Crystal  Symmetry  Case  Method  Remark  Result  expt.
AlB3PAs3  Pm  neutral As antisite on the P site, 32-atom simulation cell  DFT (r2SCAN)  -  density of states within about 0.4 eV of the Fermi energy 0.024 states/eV per atom  -
BaIrRhCu  R3m  neutral Cu interstitial, 32-atom cell  DFT (r2SCAN)  doubtful  total magnetic moment per cell 6.684 μ_B  -
TaVCr4Mo2  P-4m2  -  MACE-MPA-0 (machine-learned potential)  -  average volume per atom 14 Å^3/atom  -
Cs2NaCeCl6  Fm-3m  -  DFT (r2SCAN)  -  computed width of the largest electronic gap close to E_F 2.935 eV; computed electronic gap between occupied and empty levels 1.199 eV  Cs2NaCeCl6 (Fm-3m): optical gap = 3.52 eV (nanostructure, UV-vis absorption)
B2NP  Pmc2_1  Te substituting for P, sublattice concentration 1/16  hybrid DFT (HSE06)  doubtful: it includes the strain energy of another functional's geometry  energy of substitution 6.2 eV  -
RbK2H2F(110) surface  I4/mmm  thickness t = 11.2 Å  revTPSS  -  ionization energy 3.9 eV  -
BaTiO3  Amm2  As substituting for O (next to 2 Ti), 1 in 24  hybrid DFT (HSE06)  -  energy of substitution 8.2 eV  -
AsS2  P2_1  Zn substituting for As (site 3 of 4), sublattice concentration 1/8  optPBE-vdW  -  total magnetic moment per cell 0.999 μ_B; maximum atom-resolved spin moment 0.224 μ_B  -
Hf3Zr2S6Te4  Cm  sheet, 1 ML  rVV10  doubtful  electron work function 5.1 eV  -
Ca2HfO4  Pbam  (100) surface, 14.2 Å film  DFT (r2SCAN)  -  surface energy 1.6 J/m²  -
TiPtAu  I4mm  (110) surface, 11.8 Å film  hybrid DFT (HSE06)  -  computed bandgap 0.0 eV  -
ZrTi2In5(100) surface  I4/mmm  thickness t = 8.5 Å  PET-OMat-S (machine-learned potential)  -  surface energy 1.1 J/m²  -
Pb2ClF5  I4mm  -  DFT (PBEsol)  -  CBM effective mass 0.45 m_0  -
EuCo2P2(101) surface  I4/mmm  thickness t = 10.6 Å  DFT (r2SCAN)  -  electron work function 4.6 eV  -
PtAg  -  (10-11) film, ~9 Å slab cut parallel to {20-21} of the hexagonal parent structure, with Cu occupying the outermost Ag sites  DFT (PBEsol)  -  density of states within about 0.2 eV of the Fermi energy 0.815 states/eV per atom  -
La2Ag2Sn3  P2_1/m  -  HISS  -  density of states within about 0.4 eV of the Fermi energy 0.230 states/eV per atom  -